Calculated properties

[r²SCAN] Ge4SnSiN8 (space group R3m): average high-frequency dielectric constant = 6.484
[PBE] NbSn2 (space group Fddd), (010) surface, 9.9 Å film: calculated E_gap = 0.00 eV; vs measured: bulk NbSn2 (Fddd): band gap = 0 eV (a metal, no gap)
[r²SCAN] (11-20) AuAgIn surface (space group R3m), 6.2 Å slab: WF = 4.39 eV
[HSE06@PBE] (001) α-cristobalite SiO2 surface (space group P41212), 5.3 Å slab: calculated E_gap = 5.26 eV; vs measured: bulk SiO2 (phase not stated): band gap = 9.0 eV (300 K)
[SevenNet-0 (machine-learned potential)] Ce2BiO2 (space group I4/mmm): volume per atom = 21.3 Å³/atom; vs measured: volume = 22.35 Å³/atom (diffraction)
[PBEsol] (010) NaAgCo2O4 surface (space group C2/m), 4.3 Å slab: mean distance to the closest neighbouring atom = 1.928 Å, slab thickness between the outermost nuclei = 3.456 Å, closest atom–atom distance = 1.823 Å
[PBE] NbW3S4Se4 (space group Cm) (remark: doubtful): density of states within about 0.4 eV of the Fermi energy = 0.259 states/eV per atom
[BLYP] (001) AgReO4 surface (space group I41/a), 8.5 Å slab: E_vac − E_VBM = 7.00 eV
[PBE+D3(BJ)] ReWS2Se2 (space group P-6m2) (remark: doubtful: the cell and its end members may not have kept one structure): E_mix (ref. WSSe and ReSSe, both P-6m2) = -29.53 meV atom⁻¹
[B3LYP] Ge (space group P43212): calculated largest eigenvalue gap in the neighborhood of the Fermi level = 1.400 eV, calculated highest occupied to lowest unoccupied eigenvalue gap = 1.400 eV
[LDA] rock-salt KCl (space group Fm-3m), (001) surface, 18.7 Å film: surface energy = 0.20 J/m2; vs measured: surface energy = 0.11 J/m² (single crystal, (001) face, 298 K, in air, cleavage)
[r²SCAN] PtAsCu6 (space group Fm-3m), Cd substitutional on Pt (Cd_Pt), 1 out of 4: density of states within about 0.4 eV of the Fermi energy = 0.355 states/eV per atom
[PET-OMAD-S (machine-learned potential)] TaNb2WC2 (space group P3m1), neutral C vacancy (next to 3 Nb and 3 W), 24-atom cell, from the pure elements: formation energy E_f = 2.05 eV
[PET-OMAD-S (machine-learned potential)] (100) Ti3MoSi2C6 surface (space group C2), 9.7 Å slab: surface energy = 1.75 J/m2
[LDA] GaAlO3 (space group R3c), neutral Al on the Ga site (Al_Ga), 40-atom supercell, referenced to the pure elements (remark: doubtful: it includes the strain energy of another functional's geometry): formation energy E_f = -2.98 eV
[PBEsol] Co3Au (space group Pm-3m): density ρ = 12.85 g/cm3, mean distance to the closest neighbouring atom = 2.575 Å, lattice constant a = 3.642 Å, avg. distance from Au to its 12 NNs = 2.575 Å, avg. distance from Co to its 12 NNs = 2.575 Å
[PBE] W3MoN4 (space group P-6m2), C substitutional on N (C_N) (next to 6 W), 1 out of 12: density of states within about 0.4 eV of the Fermi energy = 0.516 states/eV per atom
[optB88-vdW] GaAlBi2 (space group P3m1): formation energy from the elements = 0.00 eV per atom
[HSE06@PBE] WMo3S3Te5 (space group Cm): calculated largest eigenvalue gap in the neighborhood of the Fermi level = 0.911 eV, calculated highest occupied to lowest unoccupied eigenvalue gap = 0.911 eV
[PET-OMat-S (machine-learned potential)] AgPdAl2 (space group Fm-3m): volume per atom = 15.4 Å³/atom
[PBE] (100) α-CdSO4 surface (space group Pmn21), 16.4 Å slab: E_vac − E_VBM = 7.59 eV
[PBE] (111) NiAg3 surface (space group Pm-3m), 6.8 Å slab: calculated E_gap = 0.00 eV
[PBE] In2AlN3 (space group P3m1), neutral O interstitial (O_i), 24-atom supercell, referenced to the pure elements (remark: doubtful: it includes the strain energy of another functional's geometry): formation energy E_f = 0.01 eV
[rev-vdW-DF2] Pb2Ge2SSeTe2 (space group Pmm2) (remark: doubtful: the gap is so narrow that the bands may be inverted): mh* (harmonic average over directions) = 0.215 m_e
[WC] (010) SnGeSi4 surface (space group Cm), 4.0 Å slab, dangling bonds saturated with H: calculated E_gap = 2.01 eV
[LDA (VWN)] MoN (space group P63/mmc), Mn substitutional on Mo (Mn_Mo) (site 1 of 2), 25% Mn doping: density of states within about 0.4 eV of the Fermi energy = 0.497 states/eV per atom, near-EF spin polarization = 20.27 %, net spin magnetisation per cell = 2.022 μ_B, largest on-site spin moment = 1.982 μ_B
[PET-MAD-S 1.6 (machine-learned potential)] Y3LuN4 (space group Pm-3m): polycrystalline transverse sound velocity = 4.211 km s⁻¹, Debye temperature (elastic) = 567.2 K
[r²SCAN] (110) B2 CoAl surface (space group Pm-3m), 12.1 Å slab: WF = 4.91 eV
[PBE] ZnS (space group Cm), Cl substituting for S (site 4 of 5), 1 in 15: lattice constant a = 6.724 Å, b-axis lattice constant = 3.882 Å, c-axis lattice parameter = 16.05 Å, average nearest-neighbor distance at the 4-coordinate dopant site = 2.598 Å, volumetric strain based on volume per atom = 2.843 %
[PBEsol] AuIn2 (space group Fm-3m), (110) surface, 11.5 Å film: mean distance to the closest neighbouring atom = 2.812 Å, slab thickness between the outermost nuclei = 9.532 Å, closest atom–atom distance = 2.774 Å
[optB88-vdW] CuAl7 (space group C2/m), neutral Al vacancy (site 4 of 4), 32-atom cell: density of states within about 0.4 eV of the Fermi energy = 0.369 states/eV per atom
[r²SCAN] Mg2Zn4S3Te3 (space group Cm) (remark: doubtful): static relative permittivity = 9.1